Simulation summary

Within SevenNet-l3i5 (machine-learned potential), CaMn₂P₂ (calcium manganese phosphide) in P3̄m1 (uniaxially strained by -1.5% along [0001]) is found to have a volume of 16.8 Å³ per atom.
antifluorite Mg₂C (ε_biax = +3% in the (001) plane) was studied in BLYP, where its volume equals 14.6 Å³ per atom.
Within r²SCAN+rVV10, Cd3Zn2Te5 in I-4m2 is found to have a volume of 31.9 Å³ per atom.
Within LDA, Sc₂S (scandium sulfide) in P6₃mc is found to have a volume of 19.4 Å³ per atom.
YSeF in P6̄m2 was studied in LDA, where its volume equals 17.2 Å³ per atom. In the lab, YSeF (Pnma) shows a volume of 21.28 Å³/atom (diffraction).
wurtzite CdS in P6₃mc (uniaxially strained by -2.25% along [11̄00]) was studied in r2SCAN, where its volume equals 25.2 Å³ per atom. In the lab, unstrained CdS (P63mc) shows a volume of 25.12 Å³/atom (diffraction).
Ti2CuAl2 in I4mm was studied in SevenNet-l3i5 (machine-learned potential), where its volume equals 14.9 Å³ per atom.
BaCaOS in P6₃mc was studied in PBEsol, where its volume equals 25.1 Å³ per atom.